{"formula": "metacinnabar (mercury(II) sulfide)", "case": "+1% strain applied along the [001] axis", "xc": "GGA-PBEsol", "remark": "without LO-TO splitting", "highest-frequency Γ mode without LO–TO splitting [cm⁻¹]": 179, "measured": "HgS (F-43m): highest zone-centre phonon = 177 cm⁻¹ (film, optical spectra)"}
{"formula": "cubic KSrP", "sg": "F-43m", "xc": "r²SCAN", "unit-cell edge length a [Å]": 7.410, "calculated density [g/cm3]": 2.574, "average nearest-neighbour interatomic distance [Å]": 3.209}